First-principles data

Calculations on a beta-Ge₃N₄(0001) slab (P6₃/m) (7.7 Å film) with PBE+D3 (remark: doubtful: it includes the strain energy of another functional's geometry) yield a surface formation energy of 2.15 J/m².
Calculations on a neutral Si vacancy in GeSiCSn (R3m) (28-atom cell, from the pure elements) with PET-OMat-S (machine-learned potential) yield a formation energy of 2.40 eV.
With PET-OMat-S (machine-learned potential), we obtain for the neutral point defect Co_{Hf} in cubic Co₂Hf (Fd3̄m) (24-atom cell, Hf-rich) a formation energy of 1.55 eV.
With DFT (LDA), we obtain for Hf2Ti2N4BrCl3 (Pm) (remark: doubtful: it includes the strain energy of another functional's geometry) a HfTiN₂Cl₂–HfTiN₂Br₂ mixing energy (P21/m endmembers as reference) of 6.264 meV atom⁻¹.
Calculations on the point defect Hg_{Cd} (site 5 of 7) in trigonal ZnCd₇Se₈ (P3m1) (1 in 21) with BLYP yield a calculated largest eigenvalue gap in the neighborhood of the Fermi level of 0.696 eV and a calculated electronic gap between occupied and empty levels of 0.696 eV.
With DFT-PBEsol, we obtain for Ni2CuSn (Ama2) an a of 4.237 Å, a lattice parameter b of 9.222 Å, a c of 5.252 Å, a volumetric mass density of 9.700 g/cm3, a mean nearest-neighbour (NN) spacing of 2.531 Å and a minimum atomic pair distance r_min of 2.502 Å.
Calculations on the neutral point defect Bᵢ in monoclinic Al₂Zr₅C₃ (C2/m) (30-atom cell, from the pure elements) with DFT-PBE (remark: doubtful: it includes the strain energy of another functional's geometry) yield a formation energy of -0.16 eV.
With DFT (LDA), we obtain for a neutral Mg vacancy (next to 2 As and 10 Mg) in Mg6SnAs (Amm2) (32-atom cell) a density of electronic states g(E) within roughly 0.4 eV on either side of the Fermi level of 0.353 states/eV per atom.
With DFT-PBE, we obtain for SnSi2Ge3 (I-4m2) an E_form of 0.07 eV/atom.
Calculations on orthorhombic CuAl₂ (Immm) with DFT-PBE yield a density of electronic states g(E) within roughly 0.2 eV on either side of the Fermi level of 0.340 states/eV per atom and a mean magnitude of the group velocity on the Fermi surface of 10.83 10⁵ m/s.
Calculations on the (010) surface of AlTaN2O (Cc) (12.2 Å film) with DFT-PBE yield a surface formation energy of 1.53 J/m².
With HSE06@PBE, we obtain for a cubic PtK₂Br₆(111) slab (6.1 Å film) a calculated minimum direct energy gap of 2.656 eV.
Calculations on the point defect Pb_{Ga} (next to 2 P and 2 Sb) in orthorhombic AlGa₂P₂Sb (Imm2) (under -2.25% of biaxial strain in the (001) plane ({001} on the underlying tetragonal axes), 1 in 10) with DFT-PBEsol (remark: doubtful) yield a net μ_spin per cell of 0.464 Bohr magnetons and a maximum local spin moment of 0.035 Bohr magnetons.
With HSE06@PBE, we obtain for rhombohedral BN a calculated minimum direct energy gap of 6.128 eV. When BN (hexagonal (layered), P63/mmc) is measured, the smallest direct gap is 6.42 eV (film, 300 K, photocurrent excitation spectroscopy).
Calculations on a (0001)-oriented slab of SiO₂ (about 7 Å thick, with Se for the outermost O) with DFT-PBE yield an ionisation energy of 6.41 eV.
With DFT-PBEsol, we obtain for a trigonal AlGaIn₂P₄(112̄0) slab (P3m1) (6.1 Å film) (remark: doubtful: it includes the strain energy of another functional's geometry) a surface formation energy of 0.76 J/m².
With HSEsol, we obtain for rhombohedral CdSrF₄ (R3̄m) a calculated minimum direct energy gap of 6.663 eV.
Calculations on a trigonal ZnCoOS(112̄0) slab (P3m1) (3.4 Å film) with DFT-PBEsol yield a maximum local spin moment of 2.205 Bohr magnetons.
Calculations on orthorhombic Mo₂Ti (Fmmm) with DFT-PBE yield an a of 3.150 Å, a lattice parameter b of 4.569 Å, a c of 13.26 Å, a volumetric mass density of 8.346 g/cm3, a mean nearest-neighbour (NN) spacing of 2.694 Å and a minimum atomic pair distance r_min of 2.675 Å.
With DFT (LDA), we obtain for the point defect O_{N} in rock-salt ZrN (1 in 16) a density of electronic states g(E) within roughly 0.4 eV on either side of the Fermi level of 0.311 states/eV per atom.
Calculations on SnGe (F-43m) with LDA+SOC (remark: doubtful: it includes the strain energy of another functional's geometry) yield an E_form of 0.03 eV/atom.
Calculations on alpha-SnO (P4/nmm) with MACE-MPA-0 (machine-learned potential) (remark: doubtful: it includes the strain energy of another functional's geometry) yield an E_form of -1.40 eV/atom. Measurements on SnO (P4/nmm) find a formation enthalpy of -285.8 kJ/mol (298 K).
Calculations on a 2D form of monoclinic ReWS₂Te₂ (Pm) (2 layers) with r2SCAN+rVV10 (remark: doubtful) yield a work function Φ of 3.93 eV.
Calculations on the neutral point defect V_{F} in tetragonal TaTeF₂ (P4/mmm) (32-atom cell, from the pure elements) with DFT-PBEsol yield a formation energy of 4.51 eV.
With HSE06@PBE, we obtain for Al2InGa9N12 (Cm) a calculated E_gap of 3.26 eV.
Calculations on a tetragonal FeLaSi(100) slab (P4/nmm) (8.1 Å film) with revPBE (remark: doubtful) yield a calculated E_gap of 0.00 eV.
With PET-OMAD-S (machine-learned potential), we obtain for tetragonal ZrHfN₂ (I4₁/amd) a lowest optical phonon frequency at Γ (imaginary shown as negative) of 134.5 cm⁻¹.
With DFT (LDA), we obtain for A7 P (R-3m) a B0 of 60 GPa. Experiment gives it a bulk modulus of 46 GPa (rhombohedral, powder, high-pressure phase, extrapolated to zero pressure, diamond anvil XRD).
With DFT-PBE, we obtain for hexagonal Co₂PBr (P6̄m2) a shear modulus (VRH average) of 16.54 GPa, an E_VRH of 47.24 GPa, an elastic tensor component C11 of 181.1 GPa, an elastic tensor component C12 of 87.92 GPa, an elastic tensor component C13 of 66.41 GPa and an elastic tensor component C33 of 183.2 GPa.
With PET-MAD-S 1.6 (machine-learned potential), we obtain for the neutral point defect Ti_{Zr} (next to 6 Pt, 5 Si, 2 Ti and 2 Zr) in monoclinic Pt₄TiZr₃Si₄ (Pm) (24-atom cell, from the pure elements) a formation energy of 0.51 eV.
Calculations on a wurtzite CdS(112̄0) slab (10.5 Å film) with DFT-PBE yield a surface formation energy of 0.32 J/m².
With RPBE, we obtain for an orthorhombic SnGeSi(100) slab (Ima2) (4.1 Å film, hydrogen-capped) an ionisation energy of 4.86 eV.